Formula	Symmetry	Case	Functional	Remark	Result	experiment
(11-20) Mg4Pt2GaGe surface	No. 187	10.9 Å film	r2SCAN meta-GGA	-	average nearest-neighbor distance ⟨d_NN⟩ 2.626 Å; distance between the top and bottom atomic planes of the slab 9.069 Å; shortest interatomic distance 2.397 Å	-
ScMn2Al5	I4/mmm	neutral Al-on-Sc antisite, 32-atom cell	WC	-	density of states N(E) averaged over approximately E_F ± 0.4 eV 0.549 states/eV per atom; DOS spin polarization near E_F -19.15 %; net magnetic moment of the simulation cell (spin only) 19.88 μB; maximum atom-resolved spin moment 2.523 μB	-
Mg2Ag3PdZn2	No. 69	-	SG4	-	density of states N(E) averaged over approximately E_F ± 0.4 eV 0.300 states/eV per atom	-
ordered Hf0.5Ti0.5Mn2	No. 216	neutral hafnium antisite on the titanium site, 24-atom cell	DFT (PBEsol)	-	density of states N(E) averaged over approximately E_F ± 0.4 eV 1.205 states/eV per atom; DOS spin polarization near E_F 22.11 %; net magnetic moment of the simulation cell (spin only) 9.655 μB; maximum atom-resolved spin moment 0.670 μB	-
BiPO4	No. 63	-	MACE-MPA-0+D3(BJ) (machine-learned potential)	-	V/N 13.3 A^3/atom	BiPO4 (P21/m): volume = 13.44 Å³/atom (diffraction)
K2CdGeSe4	I-42m	-	DFT (PBEsol)	-	incompressibility 24 GPa	-
MgSc2MnO6	R-3	(11-20) surface, 10.5 Å film	DFT (PBEsol)	-	maximum atom-resolved spin moment 2.496 μB	-
B4NP2As	Cm	-	r2SCAN meta-GGA	-	shortest interatomic distance 1.561 Å	-
BaHSI	No. 186	neutral hydrogen vacancy, 32-atom cell	LMBJ	-	net magnetic moment of the simulation cell (spin only) 1 μB	-
Cu5Al11	No. 99	platinum-on-copper substitution (site 2 of 5), 20% Pt	WC	-	density of states N(E) averaged over approximately E_F ± 0.4 eV 0.343 states/eV per atom	-
(110) CoNi2Zn surface	No. 123	5.3 Å film	DFT (PBEsol)	-	net magnetic moment μ 0.65 Bohr magnetons per atom	-
Mg5GaSn	No. 123	silicon-on-gallium substitution, 1 in 8	DFT-LDA	doubtful: it includes the strain energy of another functional's geometry	ΔE_sub 0.23 eV	-
Ba2OsH6	Fm-3m	(111) surface, 9.2 Å film	rVV10	-	EA 1.32 eV	-
(11-20) BaCu2Si surface	No. 194	10.3 Å film	r2SCAN meta-GGA	-	WF 2.81 eV	-
(100) CaPd2In7 surface	No. 139	9.2 Å film	DFT (PBEsol)	doubtful	density of states N(E) averaged over approximately E_F ± 0.2 eV 0.618 states/eV per atom	-
Cd5HgSeTe5	No. 156	-	DD-RSH-CAM	-	theoretical largest spacing between adjacent energy levels near the Fermi level 1.122 eV; theoretical highest occupied to lowest unoccupied eigenvalue gap 1.122 eV	-
(001) ZrMnGe surface	No. 139	13.5 Å film	r²SCAN+rVV10	-	net magnetic moment μ 1.05 Bohr magnetons per atom	-
roterbärite (CuPdBiSe3)	-	(001) face, 20.0 Å film	r2SCAN meta-GGA	-	theoretical minimum direct energy gap 0.696 eV	-
CsCl-type CsH	No. 221	-	DFT (PBEsol)	-	V/N 25.8 A^3/atom	CsH (Fm-3m): volume = 32.40 Å³/atom (diffraction)
CoGa2	No. 225	-	BEEF-vdW	-	V/N 15.4 A^3/atom	-
CdB2GeO6	No. 148	antimony-on-cadmium substitution, 1 in 4	HSE06 hybrid DFT	doubtful: it includes the strain energy of another functional's geometry	ΔE_sub 4.15 eV	-
InBiSe2	R-3m	(10-10) surface, 11.0 Å film	HISS+SOC	doubtful: it includes the strain energy of another functional's geometry	surface formation energy 0.31 J/m^2	-
(110) Cr4Ga surface	No. 87	9.0 Å film	DFT (PBEsol)	-	surface formation energy 3.65 J/m^2	-
FePtPdNi	No. 160	-	DFT (PBEsol)	-	polycrystalline P-wave velocity 5.136 km s⁻¹; polycrystalline transverse sound velocity 2.675 km s⁻¹; Debye temperature Θ_D from the average sound velocity 377.8 K	-
LaSF	P-6m2	(11-20) surface, 16.4 Å film	r²SCAN+rVV10	doubtful: it includes the strain energy of another functional's geometry	surface formation energy 1.12 J/m^2	-
Hf3Ru2Ir	No. 123	-	r²SCAN+SOC	doubtful: it includes the strain energy of another functional's geometry	formation energy per atom -0.90 eV/atom	-
CoPt2Ni	No. 25	-	OFR2	doubtful: it includes the strain energy of another functional's geometry	formation energy per atom -0.04 eV/atom	-
Mg3PdAl3Ge2	No. 189	arsenic-on-germanium substitution, 16.7% As	r2SCAN meta-GGA	-	density of states N(E) averaged over approximately E_F ± 0.4 eV 0.163 states/eV per atom	-
Rb3BiF6	No. 146	neutral oxygen interstitial, 30-atom cell, from the pure elements	r2SCAN meta-GGA	-	formation enthalpy 2.09 eV	-
IrZnGa4	No. 140	neutral zinc antisite on the gallium site, 24-atom cell	r2SCAN meta-GGA	-	density of states N(E) averaged over approximately E_F ± 0.4 eV 0.400 states/eV per atom	-
Sc5As4Se	Immm	-	r2SCAN meta-GGA	-	formation energy per atom -1.71 eV/atom	-
(11-20) Hf4AlC2Se surface	No. 187	8.3 Å film	HISS	doubtful: it includes the strain energy of another functional's geometry	surface formation energy 2.38 J/m^2	-